Computed values

crystal & symmetry & system & lab value & method & remark & result \\
\hline
Mg$_{2}$SnSiN$_{4}$ & I$\bar{4}$ & - & - & PBEsol+D3 & - & formation energy -1.04 eV per atom \\
Fe2P-type Pd$_{2}$Si & - & +1.5% strain along the [11$\bar{2}$0] axis, no transverse cell relaxation & - & PBEsol & - & density of states within about 0.2 eV of the Fermi level 0.208 states/eV per atom; energy relative to the unstrained cell 2.536 meV/atom; uniaxial stress, positive in tension 3.802 GPa \\
FeTaNbO6 & Cm & spins up-up-down & - & PBEsol+U & - & largest spin moment on one atom 3.340 μB; energy relative to the parallel start 1.331 meV per Fe atom \\
orthorhombic GeSe & - & (001) biaxial strain, ε = +1.5% & unstrained GeSe (Pnma): smallest direct gap = 1.15 eV (single crystal, room-temperature absorption) & HSE06 & - & calculated smallest direct gap 1.417 eV \\
SbGaNAs & Pmm2 & - & - & r2SCAN & doubtful & density of states within about 0.4 eV of the Fermi level 0.283 states/eV per atom \\
CaAu$_{3}$Ga & I4mm & - & - & MACE-MPA-0 (machine-learned potential) & - & elastic constant C44 10.18 GPa; Poisson's ratio (Hill average) 0.452 \\
Ti$_{2}$Rh$_{2}$Co$_{2}$ZnAl & Imma & - & - & MACE-MPA-0 (machine-learned potential) & - & transverse speed of sound in a polycrystal 3.057 km/s; elastic Debye temperature 430.5 K \\
MnNiSeS & Pmm2 & +2% uniaxial deformation along [010] & - & rSCAN & - & density of states within about 0.2 eV of the Fermi level 0.520 states/eV per atom; mean Fermi velocity 3.200 10⁵ m/s \\
pre-perovskite PbTiO$_{3}$ & - & -2.4% uniaxial deformation along [001] & unstrained PbTiO3 (I4/m): a = 12.385, c = 3.82 Å (293 K, synchrotron powder diffraction); unstrained PbTiO3 (tetragonal, P4mm): density = 7.999 g/cm³ (single crystal) & r2SCAN & - & lattice constant a 12.61 Å; lattice constant c 3.699 Å; density 6.843 g/cm³; mean distance to the nearest neighbour 1.915 Å; shortest distance from Pb to its first shell of neighbours 2.243 Å; longest distance from Pb to its first shell of neighbours 2.580 Å \\
TaCrIrNi & Pmmm & - & - & vdW-DF-C09 & - & density of states within about 0.2 eV of the Fermi level 0.817 states/eV per atom; mean Fermi velocity 3.779 10⁵ m/s; spin polarisation near the Fermi level 3.20 %; largest spin moment on one atom 0.113 μB \\
NbPt & P2/m & constrained to the NbRh lattice & - & BEEF-vdW & - & reflectance at 589 nm 60.57 %; refractive index at 589 nm 3.380; extinction coefficient at 589 nm 3.887; refractive index at 193 nm 1.581; extinction coefficient at 193 nm 2.555 \\
ScSbSe$_{3}$ & - & ultrathin sheet & - & PBEsol & - & electron effective mass 0.19 electron masses \\
BaCu$_{2}$O$_{2}$ & I4$_{1}$/amd & (110) biaxial strain, ε = +3% & - & PBEsol & - & energy relative to the unstrained cell 8.415 meV/atom; mean in-plane stress, positive in tension 2.990 GPa \\
Cd$_{2}$Zn$_{3}$S$_{3}$Se$_{2}$ & R3m & - & - & Stillinger-Weber (force field) & - & shear modulus (Hill average) 37.69 GPa; Young's modulus (Hill average) 96.05 GPa; Poisson's ratio (Hill average) 0.274; longitudinal speed of sound in a polycrystal 4.988 km/s; transverse speed of sound in a polycrystal 2.783 km/s; elastic Debye temperature 324.2 K \\
PdAgBr$_{6}$ & C2/m & under biaxial strain of +1.5% in the (001) plane, other dimensions fixed & - & rev-vdW-DF2 & - & density of states within about 0.2 eV of the Fermi level 0.366 states/eV per atom \\
MoO$_{3}$ & Cmcm & - & MoO3 (orthorhombic alpha-MoO3, Pnma): smallest direct gap = 3.2 eV (nanostructure, diffuse reflectance spectroscopy) & LAK & - & calculated smallest direct gap 1.387 eV \\
Cd$_{4}$Te$_{3}$Se & P$\bar{4}$3m & under biaxial strain of +1.6% in the (001) plane, other dimensions fixed & - & PBEsol & - & hole mass (harmonic mean over directions) 0.128 m_e; energy relative to the unstrained cell 4.290 meV/atom; mean in-plane stress, positive in tension 1.412 GPa \\
Ta$_{2}$Te$_{3}$ & C2/m & -0.5% uniaxial deformation along [010] & - & r2SCAN+D3(BJ) & - & longest distance from Te to its first shell of neighbours 2.888 Å; mean transverse strain 0.114 % \\
TaMoRh8 & Cmmm & - & - & PBEsol & - & density of states within about 0.2 eV of the Fermi level 1.097 states/eV per atom \\
CsCl-type IrAl & - & - & - & HSE06 & - & bulk modulus 258 GPa \\
ZrIr$_{2}$Pd & P4/mmm & - & - & OFR2 & - & density of states within about 0.2 eV of the Fermi level 0.650 states/eV per atom; mean Fermi velocity 4.792 10⁵ m/s \\
YCuGa & C2/m & - & - & HSE06 & - & calculated band gap 0.00 eV \\
HfTaV$_{2}$C$_{4}$ & C2/m & +3% uniaxial deformation along [100] & - & r2SCAN & - & calculated band gap 0.00 eV \\
Cd$_{4}$Sn$_{4}$PNAs$_{6}$ & P1 & - & - & SevenNet-0+D3(BJ) (machine-learned potential) & - & formation energy 0.00 eV per atom \\
U2NiZnSn2 & P-6m2 & - & - & r2SCAN+SOC & - & calculated band gap 0.00 eV \\
GaAl$_{3}$B$_{2}$N$_{6}$ & P3m1 & at 10 GPa & - & WC & - & calculated band gap 3.71 eV \\
Ba$_{2}$Sr$_{2}$Se$_{3}$Te & Pmmm & under biaxial strain of +2% in the (001) plane, other dimensions fixed & - & HSE06 & - & calculated band gap 2.74 eV \\
ThCr2Si2-type BaRu$_{2}$As$_{2}$ & - & - & - & PBEsol & - & volume 20.7 Å³ per atom \\
CoMn7B4 & Amm2 & on the lattice of CoNi7B4 & - & PBEsol & doubtful & density of states within about 0.4 eV of the Fermi level 1.020 states/eV per atom; spin polarisation near the Fermi level 15.69 %; largest spin moment on one atom 1.080 μB \\
trigonal SrTiP₂O₈ & P3̄m1, No. 164 & - & - & PBEsol & - & calculated smallest direct gap 2.386 eV \\
Ga4As3Sb & P-4m2 & - & - & PBEsol & - & formation energy -0.24 eV per atom \\
Be$_{2}$Ge$_{2}$P$_{3}$Bi & C2 & - & - & r2SCAN & - & bulk modulus 77 GPa \\